crystal  symmetry  method  remark  result  measured
Li3NbS4  P-43m  PBEsol  -  Hill shear modulus 6.46 GPa; Hill-averaged Young's modulus 16.32 GPa; elastic stiffness constant C11 31.57 GPa; elastic stiffness constant C12 1.46 GPa; elastic stiffness constant C44 3.36 GPa  -
Ni3Zn3In2  Pmm2  MACE-MPA-0 (machine-learned potential)  -  Hill shear modulus 31.39 GPa; Hill-averaged Young's modulus 85.05 GPa  -
MgZnHfSe4  C2/m  SevenNet-0 (machine-learned potential)  -  Hill shear modulus 12.51 GPa; Hill-averaged Young's modulus 33.40 GPa  -
RbGaF4  I-4m2  LDA  -  Hill shear modulus 14.95 GPa; Hill-averaged Young's modulus 39.10 GPa; elastic stiffness constant C11 62.23 GPa; elastic stiffness constant C12 20.00 GPa; elastic stiffness constant C13 25.09 GPa  -
SnSi3  Fmm2  GFN1-xTB (tight binding)  -  Hill shear modulus 25.07 GPa; Hill-averaged Young's modulus 67.76 GPa  -
PbTiO2Te  P4/mmm  PBE  doubtful  Hill shear modulus 35.28 GPa; Hill-averaged Young's modulus 93.12 GPa; elastic stiffness constant C11 178.3 GPa; elastic stiffness constant C12 155.1 GPa; elastic stiffness constant C13 14.12 GPa; elastic stiffness constant C33 124.0 GPa  -
carbon (C)  Fd-3m  WC  -  Hill shear modulus 528.1 GPa; Hill-averaged Young's modulus 1139 GPa; elastic stiffness constant C11 1074 GPa; elastic stiffness constant C12 139.4 GPa; elastic stiffness constant C44 573.1 GPa  shear modulus = 534.3 GPa (diamond, Brillouin scattering), Young's modulus = 1200 GPa (diamond, natural diamond), C11 = 1040 GPa (diamond, single crystal, 298 K), C12 = 125 GPa (diamond, single crystal, 298 K, adiabatic), C44 = 576 GPa (diamond, single crystal, 298 K, adiabatic)
ordered In0.5Al0.5As0.75P0.25  Pm  PET-MAD-S 1.6 (machine-learned potential)  -  Hill shear modulus 34.25 GPa; Hill-averaged Young's modulus 87.03 GPa; Voigt-Reuss-Hill Poisson ratio ν_VRH 0.271; empirically estimated Vickers hardness 5.172 GPa; polycrystalline longitudinal elastic wave velocity v_l 4.911 km s⁻¹; v_t (polycrystal) 2.755 km s⁻¹  -
Al4NP2Sb  P-4m2  PET-OMAD-S (machine-learned potential)  -  Hill shear modulus 35.77 GPa; Hill-averaged Young's modulus 94.63 GPa; elastic stiffness constant C11 130.8 GPa; elastic stiffness constant C12 76.15 GPa; elastic stiffness constant C13 72.04 GPa; elastic stiffness constant C33 105.1 GPa  -
ordered HgS0.5Se0.5  P-4m2  r2SCAN+D3(BJ)-ATM  doubtful  Hill shear modulus 11.24 GPa; Hill-averaged Young's modulus 31.60 GPa; elastic stiffness constant C11 79.13 GPa; elastic stiffness constant C12 38.03 GPa; elastic stiffness constant C13 51.74 GPa; elastic stiffness constant C33 65.28 GPa  -
ordered Ca0.5Sr0.5ZrO3  P4/mmm  rigid-ion Morse (force field)  -  Hill shear modulus 98.66 GPa; Hill-averaged Young's modulus 251.0 GPa; ΔE (vs. Amm2 phase) 3.17 meV per atom  -
CaCdI4  C2/m  PBEsol+D3  -  Hill shear modulus 11.42 GPa; Hill-averaged Young's modulus 29.60 GPa  -
TiGe  Fm-3m  MACE-MPA-0 (machine-learned potential)  -  Hill shear modulus 45.38 GPa; Hill-averaged Young's modulus 121.8 GPa; elastic stiffness constant C11 304.9 GPa; elastic stiffness constant C12 39.50 GPa; elastic stiffness constant C44 17.68 GPa; Voigt-Reuss-Hill Poisson ratio ν_VRH 0.341  -
PdCo3  Cmmm  MACE-MPA-0 (machine-learned potential)  -  Hill shear modulus 101.2 GPa; Hill-averaged Young's modulus 256.6 GPa; Voigt-Reuss-Hill Poisson ratio ν_VRH 0.268; polycrystalline longitudinal elastic wave velocity v_l 5.763 km s⁻¹; v_t (polycrystal) 3.243 km s⁻¹; Θ_D (elastic) 466.4 K  -
Al3PAsSb  P3m1  r²SCAN  -  Hill shear modulus 41.57 GPa; Hill-averaged Young's modulus 104.3 GPa; elastic stiffness constant C11 132.7 GPa; elastic stiffness constant C12 42.04 GPa; elastic stiffness constant C13 35.68 GPa  -
Y2Ni3PCl  R3m  MACE-MPA-0 (machine-learned potential)  doubtful: it relaxed to a cell whose proportions differ from the given one's by over 8%  Hill shear modulus 15.63 GPa; Hill-averaged Young's modulus 43.79 GPa; elastic stiffness constant C11 113.5 GPa; elastic stiffness constant C12 74.15 GPa; elastic stiffness constant C13 62.73 GPa; elastic stiffness constant C33 72.06 GPa  -
MgZn2O3  P3m1  PBE  -  Hill shear modulus 42.87 GPa; Hill-averaged Young's modulus 115.3 GPa; elastic stiffness constant C11 201.5 GPa; elastic stiffness constant C12 94.51 GPa; elastic stiffness constant C13 76.80 GPa  -
aluminum antimonide (AlSb)  -  PET-OMat-S (machine-learned potential)  -  Hill shear modulus 27.91 GPa; Hill-averaged Young's modulus 70.40 GPa; elastic stiffness constant C11 74.55 GPa; elastic stiffness constant C12 36.45 GPa; elastic stiffness constant C44 36.04 GPa; Voigt-Reuss-Hill Poisson ratio ν_VRH 0.261  shear modulus = 31.9 GPa, Young's modulus = 79.4 GPa (zincblende, isotropic polycrystal average), C11 = 89.4 GPa (cubic ZnS structure), C12 = 44.3 GPa (300 K), C44 = 41.6 GPa (cubic ZnS structure), Poisson's ratio = 0.33 (zincblende)
KLaSn2O6  P4/mmm  SevenNet-l3i5 (machine-learned potential)  -  Hill shear modulus 81.37 GPa; Hill-averaged Young's modulus 206.0 GPa; Voigt-Reuss-Hill Poisson ratio ν_VRH 0.266; polycrystalline longitudinal elastic wave velocity v_l 6.447 km s⁻¹; v_t (polycrystal) 3.641 km s⁻¹; Θ_D (elastic) 502.2 K  -
Sn5Si  P-3m1  PET-MAD-S 1.6 (machine-learned potential)  -  Hill shear modulus 21.80 GPa; Hill-averaged Young's modulus 56.10 GPa; elastic stiffness constant C11 76.25 GPa; elastic stiffness constant C12 29.40 GPa; elastic stiffness constant C13 24.90 GPa; elastic stiffness constant C33 83.64 GPa  -
ordered Hf1.5Ti0.5AlC  P-6m2  PET-MAD-S 1.6 (machine-learned potential)  -  Hill shear modulus 113.2 GPa; Hill-averaged Young's modulus 264.4 GPa; Γ-point frequency of the computational cell's topmost phonon branch 621.5 1/cm; total energy with respect to the P3m1-ordered phase -0.342 meV per atom; Voigt-Reuss-Hill Poisson ratio ν_VRH 0.168; polycrystalline longitudinal elastic wave velocity v_l 5.706 km s⁻¹  -
Mg3SiTe  Pmmm  MACE-MPA-0 (machine-learned potential)  -  Hill shear modulus 13.82 GPa; Hill-averaged Young's modulus 37.04 GPa  -
TiAgPt2  P4/mmm  EAM (force field)  -  Hill shear modulus 44.43 GPa; Hill-averaged Young's modulus 123.3 GPa; elastic stiffness constant C11 214.2 GPa; elastic stiffness constant C12 159.1 GPa; elastic stiffness constant C13 169.1 GPa; elastic stiffness constant C33 225.5 GPa  -
SrMnF4  I4/mcm  CHGNet 0.3.0 (machine-learned potential)  doubtful: the cell is unstable against strain in DFT  Hill shear modulus 13.09 GPa; Hill-averaged Young's modulus 36.63 GPa; elastic stiffness constant C11 89.83 GPa; elastic stiffness constant C12 41.93 GPa; elastic stiffness constant C13 45.73 GPa; elastic stiffness constant C33 99.38 GPa  -